DFT results

- antifluorite Mg2Sn in Fm-3m, at 3 GPa: CHGNet 0.3.0 (machine-learned potential) (remark: without LO-TO splitting) highest optical phonon frequency at Γ 211 cm⁻¹; vs experiment: Mg2Sn (antifluorite, Fm-3m) at ambient pressure: highest zone-centre phonon 221 cm⁻¹ (ceramic, 300 K, Raman spectroscopy)
- Cs2BiVO4 (cesium bismuth vanadium oxide) in C2, #5: HSE06 maximum spin magnetic moment on a single atom 1.676 μ_B
- RhCo3Si4 in R3, +0.8% biaxial strain in the (0001) plane: MACE-MPA-0 (machine-learned potential) strain-induced change in total energy 1.779 meV atom⁻¹, mean in-plane stress σ∥ (positive = tensile) 3.129 GPa
- WO3 in Pm-3m, -2% uniaxial strain along [001]: PBEsol (remark: without LO-TO splitting) highest optical phonon frequency at Γ 668 cm⁻¹
- VTaO4 (vanadium tantalum oxide) in Cmc21, #36: PBEsol (remark: doubtful: the gap is so narrow that the bands may be inverted) directional harmonic mean hole mass ⟨1/mh*⟩⁻¹ 2.390 m₀
- Mn2TiO5 (manganese titanium oxide) in Cmcm, #63: r2SCAN magnetic moment 1.00 μB/atom
- Co1 Ge1 Ni1 Si1 in Pmc21, #26, uniaxial [100] strain of -3%: rev-vdW-DF2 average DOS within approximately ±0.2 eV of the Fermi level 0.358 states/eV per atom
- As2 Ga6 P3 Sb1 in P1, #1: HSE06 calculated band gap 1.28 eV
- Sr2PdO3 in Immm, +0.75% biaxial strain in the (100) plane: r2SCAN average volume per atom 15.3 A^3/atom; vs experiment: unstrained Sr2PdO3 (Immm): volume 15.05 Å³/atom (diffraction)
- RbLaHf2S6 (rubidium lanthanum hafnium sulfide) in P4/mmm, #123: PBEsol directional harmonic mean hole mass ⟨1/mh*⟩⁻¹ 0.676 m₀
- Pb6 Se3 Sn2 Te5 in Amm2, #38, +1% (001) biaxial strain: PBEsol strain-induced change in total energy 2.488 meV atom⁻¹, mean in-plane stress σ∥ (positive = tensile) 1.278 GPa
- CuInP2Se6 in P-31c: r2SCAN0 calculated minimum direct energy gap 2.136 eV
- VNbS4 (vanadium niobium sulfide) in P-6m2, #187: HSE06 maximum spin magnetic moment on a single atom 1.122 μ_B
- BaLaFe2O5 (barium lanthanum iron oxide) in Pmma, #51: PBE+U magnetic moment 0.11 μB/atom
- YBa2NbO6 (yttrium barium niobium oxide) in P4/mmm, #123: PBE (remark: doubtful: the gap is so narrow that the bands may be inverted) directional harmonic mean hole mass ⟨1/mh*⟩⁻¹ 0.724 m₀
- cubic Laves phase ZrFe2: r2SCAN average volume per atom 14.9 A^3/atom; vs experiment: volume 14.83 Å³/atom (diffraction)
- L12 LiAl3, uniaxial [111] strain of +1.5%: LDA average DOS within approximately ±0.2 eV of the Fermi level 0.310 states/eV per atom, average electron speed at the Fermi level 11.96 10⁵ m/s, strain-induced change in total energy 0.976 meV atom⁻¹, uniaxial stress σ (positive in tension) 1.485 GPa
- C1 N1 Nb2 in P4/mmm, #123, -0.5% (001) biaxial strain: PET-OMAD-S (machine-learned potential) average volume per atom 10.7 A^3/atom
- intermetallic TiAl in P4/nmm, #129, ε = -1.5% along [100], all other strain components zero: MEAM (force field) lowest zone-center optical phonon frequency (negative if imaginary) 94.00 cm⁻¹
- BiSH in P4/nmm: PBE density 7.801 g cm⁻³, mean nearest-neighbour distance 2.596 angstrom, cell parameter a 3.893 angstrom, cell parameter along the c axis 6.799 angstrom, average distance from the Bi site to its 4 nearest neighbors 2.444 angstrom
- beta-Sb2Te3 in C2/m, #12, under 1 GPa pressure: PBE+D3(BJ) d_max from Sb to its first coordination shell 3.251 angstrom, relative change in volume ΔV/V0 -2.828 %
- AuCu3-type LaPd3: LDA average electron speed at the Fermi level 7.461 10⁵ m/s
- hcp Ir in P63/mmc, #194: MEAM (force field) Debye temperature from elastic wave velocities 428.9 K; vs experiment: Ir (fcc, Fm-3m): Debye temperature 425 K (0 K)
- KCr2F7 (potassium chromium fluoride) in Cmmm, #65: PBE+U average volume per atom 13.6 A^3/atom
- ordered Ge0.5Si0.5C in P-4m2, #115: GW (G0W0 from LDA) calculated minimum direct energy gap 2.669 eV
- clinoenstatite (MgSiO3): PBE+D3(BJ) (remark: doubtful) directional harmonic mean hole mass ⟨1/mh*⟩⁻¹ 6.114 m₀
- cubic LuH2, -1% (001) biaxial strain: PET-OMat-S (machine-learned potential) average volume per atom 10.4 A^3/atom; vs experiment: unstrained LuH2 (Fm-3m): volume 10.62 Å³/atom (diffraction)
- Ba3Cd3SiGe2 in R32: SevenNet-0 (machine-learned potential) G_Hill 14.89 GPa, Young's modulus E in the Hill approximation 39.89 GPa, elastic stiffness constant C11 67.05 GPa, elastic stiffness constant C12 36.12 GPa, elastic stiffness constant C13 25.17 GPa, elastic stiffness constant C33 66.40 GPa
- NiSnH3 (nickel tin hydride) in Cmcm, #63: PBE+D3(BJ) density 5.364 g cm⁻³, mean nearest-neighbour distance 1.439 angstrom, cell parameter a 3.306 angstrom, length of lattice vector b 13.79 angstrom, cell parameter along the c axis 4.899 angstrom, average distance from the Ni site to its 4 nearest neighbors 1.656 angstrom
- intermetallic BaZrGa2Pb2 in Amm2, #38: PBEsol average DOS within approximately ±0.2 eV of the Fermi level 0.553 states/eV per atom
- LuGa2AlS6 in R3, +1.5% biaxial strain in the (0001) plane: PBEsol calculated minimum direct energy gap 1.276 eV
- Sc2GaAlO6 (scandium gallium aluminum oxide) in R3, #146: PBEsol bulk elastic modulus 205 GPa